PtHg2 (P4/mmm): calculated and measured properties

Formation energy
- calculated, DFT (PBE): -0.078 eV/atom
- calculated, MS2: -0.119 eV/atom
- calculated, revTPSS: -0.081 eV/atom
- calculated, r2SCAN meta-GGA: -0.109 eV/atom
- calculated, optB86b-vdW: -0.036 eV/atom
- calculated, HSE06 hybrid DFT: -0.203 eV/atom
- calculated, HSE06+D3: -0.135 eV/atom
- calculated, B3LYP: -0.026 eV/atom
- calculated, r²SCAN+D4: -0.103 eV/atom
- calculated, DFT (PBEsol): -0.106 eV/atom
- calculated, r²SCANh: -0.15 eV/atom
- calculated, SCAN: -0.067 eV/atom
- calculated, vdW-DF-cx: -0.05 eV/atom
- calculated, DFT-LDA: -0.137 eV/atom
- measured: -5.5 kcal/mol, or -0.0795 eV/atom (formation enthalpy)
- measured: -44.4 kJ/mol, or -0.1534 eV/atom (formation enthalpy, quoted)

Density
- calculated, DFT (PBE): 14.28 g/cm³
- calculated, r2SCAN meta-GGA: 14.77 g/cm³
- calculated, DFT (PBEsol): 15.02 g/cm³
- measured: 15.6 g/cm³ (PtHg2 type, tetragonal, calculated from lattice parameters)

Debye temperature
- calculated, rVV10: 145 K
- calculated, PBE0: 182 K
- calculated, BLYP: 118 K
- calculated, RPBE: 146 K
- calculated, revPBE: 149 K
- calculated, DFT (PBE): 155 K
- calculated, DFT (PBEsol): 170 K
- calculated, optB86b-vdW: 160 K
- calculated, DFT-LDA: 174 K
- calculated, vdW-DF2: 98 K
- calculated, r2SCAN meta-GGA: 163 K
- calculated, HSE06 hybrid DFT: 176 K
- calculated, r²SCAN+D4: 166 K
- calculated, optB88-vdW: 150 K
- measured: 167 K (tetragonal, 199Hg Mössbauer recoil-free fraction)

Lattice constant a
- calculated, rVV10: 4.853 Å
- calculated, r2SCAN meta-GGA: 4.787 Å
- calculated, revPBE: 4.881 Å
- calculated, BEEF-vdW: 4.893 Å
- calculated, HSE06 hybrid DFT: 4.759 Å
- calculated, DFT-LDA: 4.671 Å
- calculated, revPBE+D3: 4.712 Å
- calculated, vdW-DF-cx: 4.733 Å
- calculated, DFT (PBEsol): 4.725 Å
- calculated, PBE0: 4.755 Å
- calculated, revTPSS: 4.727 Å
- calculated, HSE06+D3: 4.661 Å
- calculated, AM05: 4.734 Å
- calculated, DFT (PBE): 4.831 Å
- measured: 4.68 Å

Volume
- calculated, DFT-LDA: 21.14 Å³/atom
- calculated, MS2: 21.66 Å³/atom
- calculated, revTPSS: 21.82 Å³/atom
- calculated, LAK: 24.58 Å³/atom
- calculated, DFT (PBEsol): 21.78 Å³/atom
- calculated, RPBE: 23.97 Å³/atom
- calculated, DFT (PBE): 23.12 Å³/atom
- calculated, HSE06 hybrid DFT: 22.32 Å³/atom
- calculated, PBE0: 22.31 Å³/atom
- calculated, r2SCAN meta-GGA: 22.34 Å³/atom
- calculated, rev-vdW-DF2: 22.53 Å³/atom
- calculated, optB88-vdW: 23.04 Å³/atom
- calculated, SCAN: 21.88 Å³/atom
- calculated, PBE+D3: 22.2 Å³/atom
- measured: 21.33 Å³/atom (diffraction)

Lattice constant c
- calculated, r²SCANh: 2.953 Å
- calculated, AM05: 2.922 Å
- calculated, optB86b-vdW: 2.962 Å
- calculated, DFT (PBE): 2.972 Å
- calculated, PBE0: 2.96 Å
- calculated, r2SCAN meta-GGA: 2.954 Å
- calculated, rev-vdW-DF2: 2.966 Å
- calculated, DFT (PBEsol): 2.927 Å
- calculated, DFT-LDA: 2.907 Å
- calculated, HSE06 hybrid DFT: 2.956 Å
- calculated, r²SCAN+D4: 2.948 Å
- calculated, HSEsol: 2.93 Å
- calculated, BLYP: 3.039 Å
- calculated, BEEF-vdW: 3.021 Å
- measured: 2.918 Å (PtHg2 type, tetragonal)
- measured: 2.91 Å
- measured: 2.913 Å (diffraction)